Calculated properties

With GGA-PBE, we obtain for Sc2LaAlO6 (R3) (under an applied pressure of 3 GPa) a volume of 12 Å³/atom.

Calculations on Ni3B (Pnma) (under an applied pressure of 6 GPa) with optB88-vdW yield a volume of 9 Å³/atom. In the lab, Ni3B (Pnma) at ambient pressure shows a volume of 9.48 Å³/atom (293 K, diffraction).

Calculations on rock salt TiN with LDA yield a volume of 9 Å³/atom. In experiments on it, the volume is 9.51 Å³/atom (diffraction).

Calculations on Ta3Co8Al (C2/m) (under an applied pressure of 3 GPa) with GGA-PBE yield a volume of 12 Å³/atom.

With GGA-PBE, we obtain for cubic Laves phase TiCo2 (under uniaxial strain of -3% in the [001] direction) a volume of 12 Å³/atom. Experimentally, unstrained TiCo2 (Fd-3m) has a volume of 12.55 Å³/atom (diffraction).

With PET-OMat-S (machine-learned potential), we obtain for Mg3SiGe2N6 (P31m) (ordered P31m structure with 67% unlike-atom pairs) a volume of 12 Å³/atom.

With GGA-PBE, we obtain for VCrMo2N4 (P-3m1) (-3.6% equibiaxial strain in (0001)) (remark: doubtful) a volume of 9 Å³/atom.

With GGA-PBEsol, we obtain for InBPAs (P3m1) (+0.8% equibiaxial strain in (10-10)) a volume of 19 Å³/atom.

Calculations on B2NSb (P-6m2) with LDA yield a volume of 17 Å³/atom.

Calculations on LaSc (P4/mmm) (+2% equibiaxial strain in (001)) with optB88-vdW yield a volume of 31 Å³/atom.

Calculations on Cr2AlB2 MAB phase with GGA-PBEsol yield a volume of 9 Å³/atom.

Calculations on TiHf2NbO8 (Cmmm) with GGA-PBEsol yield a volume of 12 Å³/atom.

With SevenNet-0 (machine-learned potential), we obtain for γ-Nb4N3 a volume of 12 Å³/atom.

Calculations on Pt2GeSi (Pmn2_1) (+3% equibiaxial strain in (001)) with GGA-PBE yield a volume of 17 Å³/atom.

Calculations on GeC (P6_3/mmc) with GFN1-xTB (tight binding) yield a volume of 11 Å³/atom.

Calculations on ZrSSe (P3m1) with LDA yield a volume of 22 Å³/atom.